First-principles data

[vdW-DF-C09] TiPdGe [F-43m]: volume = 17.1 Å³ per atom; vs experimental value: TiPdGe (P-62m): volume 15.52 Å³/atom (293 K, diffraction)
[MS-PBEl] Sc₂Cu₂Zn intermetallic [Immm]: density of states within about 0.2 eV of the Fermi level = 0.763 states/eV per atom
[r2SCAN] Ti₂FeIr₂PdAl₂ [P-4m2], ε_biax = -2% in the (001) plane: volume = 13.8 Å³ per atom
[PBEsol] Al₂BAs₃ [P3m1], P = 4.5 GPa (remark: doubtful: two programs disagree under PBEsol): lattice thermal conductivity along the c axis at 300 K = 23.02 W/(m K)